Simulation summary

GaLiO2 (I-42d, tetragonal) | HSE06 | net magnetic moment: 0.00 μB per atom
RbLi2YF6 (P21/m) | r2SCAN | bulk modulus: 56 GPa
Hf3Sn (Pm-3n, cubic) | r2SCAN | calculated band gap: 0.00 eV
Ca3Cl3KSi (Pm-3m, cubic) | HSEsol | volume: 25.9 Å³ per atom
Ba3FeN3 (P63/m), double counting: following, kelvin: 600 | PBEsol+DMFT at 600 K | magnetic ions' share of the states at the poorer edge of the gap by DMFT, taken as 0 if there is no gap or a wide band sets it: 0.0 %
AgP2S6Sb (P-31c, trigonal) | r2SCAN+rVV10 | density: 3.58 g/cm³ | energy above competing phases: -3 meV/atom | cohesive energy: 3.44 eV/atom
LiOsWO6 (Pbcn) | r2SCAN+rVV10 | net magnetic moment: 0.33 μB per atom
Zr4Ti2Zn9Al3 (R-3m) | PBE | net magnetic moment: 0.21 μB per atom
Cr2H2O5Sr3 (I4/mmm, tetragonal) | PBE | formation energy: -1.91 eV per atom
Al2O4Pb (Amm2, orthorhombic) | PBE | formation energy: -2.43 eV per atom
EuO4P (I4_1/amd, tetragonal) | r2SCAN | volume: 12.7 Å³ per atom [lab value: EuO4P (P21/c): volume 11.57 Å³/atom (diffraction)]
O8PSr3Ta (R3m, rhombohedral) | HSE06 | calculated band gap: 6.39 eV
Sm3Tl5 (Cmcm) | PBEsol | formation energy: -0.44 eV per atom
Hg3MgNa2Tl3 (P6_3/mcm, hexagonal) | r2SCAN | volume: 25.8 Å³ per atom
I3NNa2Sr2 (R-3m, rhombohedral) | HSE06 | calculated least direct gap: 2.94 eV
MgOsSnTi (F-43m, cubic) | r2SCAN | density: 9.58 g/cm³ | energy above competing phases: 252 meV/atom | cohesive energy: 4.69 eV/atom
Na3VSe4 (P-421c) | PBE | volume: 25.5 Å³ per atom
LaCu2O4 (C2/c) | r2SCAN | formation energy: -1.85 eV per atom
B5Mn3W2 (Amm2, orthorhombic) | r2SCAN | density: 10.39 g/cm³ | energy above competing phases: 18 meV/atom | states at Fermi level: 0.27 per eV per atom
MgBrF5 (Imma) | PBE | net magnetic moment: 0.00 μB per atom
Be2Pd2Y (I4/mmm, tetragonal) | r2SCAN | volume: 15.1 Å³ per atom
As2Au3Cs3 (R-3m, rhombohedral) | r2SCAN | density: 7.00 g/cm³ | energy above competing phases: -57 meV/atom | cohesive energy: 2.86 eV/atom
Ce3Cu3Sc2Zr2 (P4/mmm, tetragonal) | PBE | formation energy: -0.13 eV per atom
hexagonal La2O3 (P-3m1, trigonal) | r2SCAN | net magnetic moment: 0.00 μB per atom